compound; space group; case; method; V/N [Å3/atom]; experiment
CuAuZr4; I422; -; r2SCAN; 20; -
ordered Cd0.8Hg0.2Te; R3m; at 8 GPa; PET-OMat-S (machine-learned potential); 31; -
brookite TiO2; Pbca; -; PET-MAD-S 1.6 (machine-learned potential); 11; volume 10.72 Å³/atom (diffraction)
AgSbF6; R-3; -; PBEsol+D3(BJ); 14; AgSbF6 (Ia-3): volume 14.93 Å³/atom (diffraction)
Ag2RuZr; P4/mmm; -; AM05; 16; -
FeNi6Sb; Cmmm; -; vdW-DF2; 13; -
LiCaBr3; R3c; -; SevenNet-0 (machine-learned potential); 29; -
Co2LaB2; I4/mmm; -2% biaxial strain in the (001) plane; PBEsol; 13; -
Ta2MoWN4; Amm2; -; PET-OMat-S (machine-learned potential); 11; -
Sc4PAsBiSb; P2/m; -; HSE06; 23; -
Ag2ZnPbTe4; I-4; -; PBEsol; 32; -
Nb4B2SnS; P-6m2; -; HSE12+SOC; 15; -